Crystal & Symmetry & System & experiment & Functional & Remark & Result \\
\hline
SnSi$_5$Ge$_6$ & #156 & B on the Si site (B$_{Si}$) (site 2 of 5), sublattice concentration 1/20 & - & r2SCAN & - & theoretical largest gap near E$_F$ 0.311 eV; theoretical E$_{LUMO}$ − E$_{HOMO}$ 0.000 eV \\
zinc telluride & - & Bi on the Te site (Bi$_{Te}$), sublattice concentration 1/16 & undoped ZnTe (F-43m): band gap = 2.26 eV & PBEsol & - & theoretical largest gap near E$_F$ 1.033 eV; theoretical E$_{LUMO}$ − E$_{HOMO}$ 0.000 eV \\
InN & F-43m & neutral In vacancy, 32-atom cell & undoped InN (zincblende, F-43m): band gap = 0.61 eV (direct) & HSE06 & doubtful: the moment doesn't fit the electron count, so bands are partly filled on this k-mesh & theoretical largest gap near E$_F$ 0.479 eV; theoretical E$_{LUMO}$ − E$_{HOMO}$ 0.000 eV; net spin magnetic moment per cell 3.25 μ_B; maximum local spin moment 0.519 μ_B \\
CdZnIn4O8 & I-4m2 & - & - & PBE0 & - & theoretical largest gap near E$_F$ 3.405 eV; theoretical E$_{LUMO}$ − E$_{HOMO}$ 3.405 eV \\
AlSi$_2$TaO$_8$ & #119 & - & - & LAK & - & theoretical largest gap near E$_F$ 4.773 eV; theoretical E$_{LUMO}$ − E$_{HOMO}$ 4.773 eV \\
Ge$_2$Y$_2$Te$_5$ & #164 & neutral Te-site vacancy (V$_{Te}$) (next to 3 Y), simulation box of 36 atoms & - & LDA & doubtful & theoretical largest gap near E$_F$ 0.867 eV \\
ordered Mg$_{0.5}$Zn$_{0.5}$O & #166 & neutral Zn-site vacancy (V$_{Zn}$), simulation box of 28 atoms & Mg0.5Zn0.5O (alloy): band gap = 4.5 eV (film, metastable solid solution) & PW91 & - & theoretical largest gap near E$_F$ 2.802 eV; theoretical E$_{LUMO}$ − E$_{HOMO}$ 0.000 eV \\
ferroelectric sodium nitrite & - & - & optical gap = 3.22 eV (77 K, optical absorption onset) & r2SCAN & - & theoretical largest gap near E$_F$ 3.172 eV; theoretical E$_{LUMO}$ − E$_{HOMO}$ 2.785 eV \\